With vdW-DF, we obtain for simple cubic elemental antimony an average volume per atom of 32.6 Å^3/atom. Measurements on it find a volume of 31.55 Å³/atom (diffraction).
With PBE+U, we obtain for EuAl7Ge3 (R-3c) an average volume per atom of 20.1 Å^3/atom.
With PBE+D3(BJ), we obtain for MoVS3Se (P3m1) an average volume per atom of 17.4 Å^3/atom.
Calculations on layered perovskite Sr2MoO4 (I4/mmm) with DFT (PBEsol) yield an average volume per atom of 13.8 Å^3/atom.
Calculations on Hf3SiO8 (P2/m) (at p = 12 GPa) with DFT (PBEsol) yield an average volume per atom of 10.8 Å^3/atom.
With DFT (PBEsol), we obtain for GaC2N (P2221) an average volume per atom of 8.2 Å^3/atom.
With MACE-MPA-0 (machine-learned potential), we obtain for Sc3AlGaN5 (Imm2) an average volume per atom of 10.6 Å^3/atom.
With DFT (r2SCAN), we obtain for KZnWNbO6 (F-43m) an average volume per atom of 12.3 Å^3/atom.